DFT results

| formula | space group | system | functional | remark | result | expt. |
|---|---|---|---|---|---|---|
| orthorhombic Ag$_{2}$SrGeS$_{4}$ | Pmn2$_{1}$, no. 31 | (110) face, 10.6 Å thin film | r2SCAN+rVV10 | - | theoretical band gap E$_{g}$ 1.92 eV | bulk Ag2SrGeS4 (tetragonal Ag2BaGeS4 type, I-42m): band gap 1.73 eV (powder, diffuse reflectance) |
| hexagonal Au$_{2}$Nb | P6/mmm, no. 191 | - | HISS | - | density of states within about 0.4 eV of the Fermi energy 0.233 states/eV per atom | - |
| monoclinic BiGdS$_{3}$ | Cm, no. 8 | - | MACE-MPA-0 (machine-learned potential) | - | θ$_{D}$ from the mean sound velocity 155.5 K | - |
| rhombohedral AuMn$_{2}$N | R-3m, no. 166 | (11-20) face, 8.6 Å thin film | DFT-LDA | - | theoretical band gap E$_{g}$ 0.00 eV | - |
| orthorhombic strontium carbonate | Ama2, no. 40 | (110) face, 10.7 Å thin film | HISS | - | VBM depth below vacuum 7.60 eV | - |
| hafnium diselenide | - | sheet | r2SCAN meta-GGA | - | VBM depth below vacuum 5.94 eV | - |
| tetragonal ordered Hf$_{0.5}$Zr$_{0.5}$Ag | P4mm, no. 99 | (110) face, 7.3 Å thin film | HSE06 hybrid DFT | - | electron work function 4.15 eV | - |
| FeAs4 | C2/m | (001) surface, 18.6 Å film | DFT (PBEsol) | - | density of states within about 0.2 eV of the Fermi energy 0.343 states/eV per atom | - |
| Y2Ag2Sn | P4/mbm | (100) surface, 3.8 Å film | DFT (PBEsol) | - | surface formation energy 1.14 J m⁻² | - |
| AuCuIn4 | P4/mmm | (101) surface, 14.8 Å film | WC | - | electron work function 3.96 eV | - |
| trigonal SnPb$_{2}$STe$_{2}$ | P3m1, no. 156 | (11-20) face, 6.6 Å thin film | DFT (PBEsol) | - | VBM depth below vacuum 4.47 eV | - |
| rhombohedral Cd$_{3}$Mg$_{2}$SeTe$_{4}$ | R3m, no. 160 | (11-20) face, 4.5 Å thin film | DFT-LDA | doubtful: it includes the strain energy of another functional's geometry | surface formation energy 0.37 J m⁻² | - |
| RhPtGe | F-43m | Pd substituting for Rh, 1 in 8 | DFT (PBEsol) | - | substitution energy E$_{sub}$ -0.12 eV | - |
| monoclinic Ga$_{2}$Sr$_{2}$Ge | C2/m, no. 12 | (010) face, 8.4 Å thin film | HSE06 hybrid DFT | - | density of states within about 0.2 eV of the Fermi energy 0.460 states/eV per atom | - |
| ScSe$_{2}$ | - | titanium substitutional on scandium in a sheet, on 1 of 12 sublattice sites | DFT (PBEsol) | - | VBM depth below vacuum 5.30 eV | - |
| monoclinic Cd$_{5}$Mg$_{3}$S$_{6}$Se$_{2}$ | Cm, no. 8 | neutral lithium at an interstitial site, 32-atom simulation cell | DFT-LDA | - | theoretical maximum bandgap in the neighbourhood of the Fermi energy 1.212 eV; theoretical highest occupied to lowest unoccupied eigenvalue gap 0.000 eV | - |
| tetragonal SnAlMg$_{4}$ | P4/mmm, no. 123 | - | r2SCAN meta-GGA | - | heat of formation -0.05 eV/atom | - |
| rhombohedral ordered Hg$_{0.4}$Zn$_{0.6}$Te | R3m, no. 160 | - | r2SCAN+D3(BJ) | - | theoretical lowest direct bandgap 0.518 eV | - |
| tetragonal Ba$_{2}$F$_{2}$BrI | P4mm, no. 99 | sulfur substitutional on bromine, on 1 of 4 sublattice sites | HISS | - | theoretical highest occupied to lowest unoccupied eigenvalue gap 2.811 eV; total spin moment per cell 1 Bohr magnetons; maximum atom-resolved spin moment 0.865 Bohr magnetons | - |
| tetragonal Pt$_{2}$Ir$_{2}$La$_{2}$P$_{3}$ | I-4m2, no. 119 | - | HSE06 hybrid DFT | - | density of states within about 0.4 eV of the Fermi energy 0.257 states/eV per atom | - |
| hexagonal Sn$_{2}$RhHf$_{6}$ | P-62m, no. 189 | neutral antisite hafnium on the tin sublattice, pure-element reservoirs, 27-atom supercell | PET-OMat-S (machine-learned potential) | - | formation energy E$_{f}$ 1.30 eV | - |
| monoclinic WV$_{9}$ | P2$_{1}$/m, no. 11 | (100) face, 14.0 Å thin film | HSE03 | - | electron work function 3.84 eV | - |
| BeZn3Te4 | I-42m | (100) surface, 6.0 Å film | r2SCAN meta-GGA | - | surface formation energy 0.87 J m⁻² | - |
| cubic indium | P4$_{1}$32, no. 213 | (001) face, 8.1 Å thin film | r2SCAN meta-GGA | - | electron work function 4.00 eV | In (I4/mmm): work function 4.02 eV |
| rhombohedral Ni$_{2}$Co$_{4}$Fe | R3m, no. 160 | (11-20) face, 3.7 Å thin film | r2SCAN meta-GGA | - | surface formation energy 2.48 J m⁻² | - |
| orthorhombic NiCo$_{2}$Fe$_{4}$Mn$_{3}$ | Pmmm, no. 47 | - | DFT (PBEsol) | doubtful | lowest zone-centre optic mode frequency (negative when imaginary) 76.75 cm^-1 | - |
| orthorhombic BiGa$_{2}$Sr$_{5}$ | Fmmm, no. 69 | aluminum substitutional on gallium, on 1 of 8 sublattice sites | DFT (PBEsol) | - | density of states within about 0.4 eV of the Fermi energy 0.836 states/eV per atom | - |
| rhombohedral ReIn$_{6}$O$_{12}$ | R-3, no. 148 | neutral oxygen interstitial, pure-element reservoirs, 38-atom supercell | SevenNet-0 (machine-learned potential) | - | formation energy E$_{f}$ 0.33 eV | - |
| HfZrTaS6 | - | P substituting for S (next to 1 Hf and 2 Zr) in a sheet, 1 in 18 | r2SCAN-L | - | electron work function 5.23 eV | - |
| orthorhombic PtU | Cmcm, no. 63 | (001) face, 9.9 Å thin film | PBEsol+SOC | - | density of states within about 0.2 eV of the Fermi energy 2.616 states/eV per atom; maximum atom-resolved spin moment 1.498 Bohr magnetons; maximum magnitude of the site-projected orbital moment 1.362 Bohr magnetons | - |
| monoclinic FeSc$_{4}$Te | C2/c, no. 15 | - | HISS | - | theoretical band gap E$_{g}$ 0.00 eV | - |
| tetragonal BiLiF$_{4}$ | I4$_{1}$/a, no. 88 | oxygen substitutional on fluorine, on 1 of 16 sublattice sites | DFT (PBEsol) | - | substitution energy E$_{sub}$ 3.64 eV | - |